Calculated properties

* scheelite-type HfSiO4 (space group I4_1/a, tetragonal): PET-OMAD-S (machine-learned potential) VRH shear modulus G 113.9 GPa, isotropic Young's modulus in the Voigt–Reuss–Hill (VRH) scheme 296.1 GPa, C11 452.6 GPa, C12 193.9 GPa, C13 152.1 GPa, C33 346.8 GPa; vs experiment: HfSiO4 (I41/amd): Young's modulus = 297 GPa (powder, nanoindentation)
* Ge5C (space group I-4m2): PET-OMAD-S (machine-learned potential) VRH shear modulus G 46.57 GPa, isotropic Young's modulus in the Voigt–Reuss–Hill (VRH) scheme 118.6 GPa, C11 155.5 GPa, C12 45.06 GPa, C13 61.65 GPa, C33 136.5 GPa